Computed values

DFT-r2SCAN predicts that tetragonal Li2SrPbV2O8 (P-4) has a net magnetic moment μ of 0.0 μ_B/atom.
DFT-PBEsol gives tetragonal LuCo2Si2 (I4/mmm) a bulk resistivity at room temperature of 14 μΩ-cm.
DFT-r2SCAN predicts that the (105) surface of alpha-WB (I41/amd) has a WF of 5.0 eV.
DFT-PBEsol predicts that cubic Ca3NdO4 (Pm-3m) (compare: mixture) (remark: 4f levels left out) has a GGA-PBEsol atomic volume of 14.12 A^3/atom and an E_f (PBEsol) of -2.938 eV per atom.
DFT-r2SCAN predicts that tetragonal CuZn2GaTe4 (I-42m) has a net magnetic moment μ of 0.0 μ_B/atom.
DFT-r2SCAN gives FeNi6Cu (Fm-3m) a crystallographic density Dx of 9.09 g/cm^3, an E_hull (compound itself excluded from the hull) of 41 meV per atom, a cohesive energy per atom of 4.59 eV per atom and a density of states at the Fermi level of 0.70 per eV per atom.
r²SCAN+rVV10 predicts that tetragonal LiAgGa2S4 (I-4) has a cell volume per atom of 20 A^3/atom.
DFT-r2SCAN gives a (210)-oriented surface of cubic Pb3ZnO4 (P213) a surface energy γ of 0.4 J/m².
r²SCAN+rVV10 gives tetragonal Ba5O4 (I4/m) a ΔEf of -2.5 eV per atom.
DFT-r2SCAN gives CuZn2AlSe4 (I-42m) a shear modulus of elasticity of 31 GPa and a Young's modulus of 80 GPa.
DFT-r2SCAN predicts that SrTcO3 (P63/mmc) has a ΔEf of -2.4 eV per atom.
optB86b-vdW gives rhombohedral ScZr2B2N2 (R-3m) a cell volume per atom of 11 A^3/atom.
DFT-r2SCAN predicts that AlB2-type scandium diboride (P6/mmm) has a shear modulus of elasticity of 204.1 GPa and a Young's modulus of 455 GPa. Experimentally, it has a Young's modulus of 480 GPa (experiment quoted from Levchenko et al.).
DFT-r2SCAN gives tetragonal InBO2 (P41) a calculated min. direct gap of 1.76 eV.
r²SCAN+rVV10 gives monoclinic ZnIn2SeS3 (P2/m) a net magnetic moment μ of 0.0 μ_B/atom.
DFT-r2SCAN gives monoclinic SrLaZrTaO4N2 (P21) a ΔEf of -2.9 eV per atom.
r²SCAN+rVV10 gives a (0001)-oriented surface of trigonal SbTe2 (P-3m1) a surface energy γ of 0.2 J/m².
r²SCAN, from the optical spectrum predicts that orthorhombic BaCaNb2O6 (Pmn21) has a Drude plasma frequency of 4.33 eV.
the Boltzmann equation for a metal (on r²SCAN's electron-phonon coupling, with PBEsol's spin-orbit correction) gives orthorhombic Sc4Sb3Te (Cmmm) an electronic mean free path ℓ at room temperature from r²SCAN, with any spin–orbit coupling correction included of 13.2 nm, a phonon contribution to the electrical resistivity at room temperature of 20.18 μΩ-cm, a ρ(300 K) for 8 nm × 8 nm wire (r2SCAN, SOC-corrected where applicable) of 36.4 μΩ-cm, a τ_Drude (300 K, r2SCAN, SOC-corrected where applicable) of 20.9 fs, a resistivity along the most resistive direction divided by that along the least resistive (r²SCAN, any spin-orbit correction included) of 1.03 and a lowest principal value of ρe-ph at room temperature from r2SCAN with any correction for spin-orbit interaction of 19.85 μΩ-cm.
r²SCAN+rVV10 gives rhombohedral Bi2SbTe (R-3m) a cell volume per atom of 32 A^3/atom.
DFT-r2SCAN predicts that hexagonal K3PtIn (P-6m2) has a ΔEf of -0.2 eV per atom.
DFT-r2SCAN predicts that RbGe3As3 (Pnma) (temperature: 300) has a largest eigenvalue of κ_lat (r2SCAN, phonon BTE, T = 300 K) of 4.95 W/mK, an isotope-pure κph at room temperature, averaged over directions (BTE, r2SCAN) of 2.21 W/mK, a relative weight of four-phonon processes in the scattering of heat-conducting phonons at room temperature (r2SCAN Boltzmann transport) of 11.4 %, a Λ at κ_cum/κL = 0.5 (r2SCAN phonon BTE, 300 K) of 16.4 nm, a κL along a at room temperature (BTE, r2SCAN) of 0.98 W/mK and a lattice contribution to the thermal conductivity along b at room temperature (Boltzmann transport, r2SCAN meta-GGA) of 4.95 W/mK.
DFT-r2SCAN predicts that orthorhombic MoRu3B8 (Pmm2) (spin-orbit: if heavy) has a logarithmically averaged phonon energy ħω_log of 34.2 meV and a λ⟨ω²⟩ (r2SCAN, with any SOC correction) of 636 meV².
DFT-r2SCAN gives rhombohedral Y3Zn2N4 (R-3m) a net magnetic moment μ of 0.0 μ_B/atom.